First-principles data

EAM (force field) predicts that TiWMoNi (space group F-43m) (remark: without LO-TO splitting) has a top optical phonon of 272 cm⁻¹.
When MgO (Fm-3m) is measured, the band gap is 7.5 eV (cubic). PBE gives MgO (magnesium monoxide) a computed smallest direct gap of 4.750 eV.
Experimentally, HgTe (F-43m) has a = 6.453 Å and a density of 8.1 g/cm³ (zincblende, 300 K). r²SCAN gives HgTe (mercury(II) telluride) (space group F-43m, No. 216) a lattice constant a of 6.578 Å, a density of 7.659 g/cm³, a mean distance to the nearest neighbour of 2.848 Å, a shortest distance from Te to its first shell of neighbours of 2.848 Å and a longest distance from Te to its first shell of neighbours of 2.848 Å.
PBEsol gives fluorite-type scandium(II) hydride (space group Fm-3m, No. 225) (remark: without LO-TO splitting) a top optical phonon of 1210 cm⁻¹.
LDA gives MoTiC2 (space group R-3m) a computed band gap of 0.00 eV.
Measurements on BN (P-6m2) find an optical gap of 6.04 eV (deep-UV cryogenic micro-photoluminescence of the exciton). LDA gives BN (boron nitride) (space group P-6m2, No. 187) a computed band gap of 4.23 eV.
LDA predicts that CsCl-type RuSc (-1% biaxial strain in the (001) plane) has a resistivity times mean free path, ρλ (in the basal plane) of 6.059 10⁻¹⁶ Ω m², a resistivity times mean free path, ρλ (along c) of 6.216 10⁻¹⁶ Ω m², an energy relative to the unstrained cell of 2.923 meV/atom and a mean in-plane stress, positive in tension of -2.974 GPa.
PBEsol predicts that CdHgS2 (space group P-4m2) (remark: doubtful) has a mean linear thermal expansion coefficient at 300 K of 3.143 10⁻⁶/K.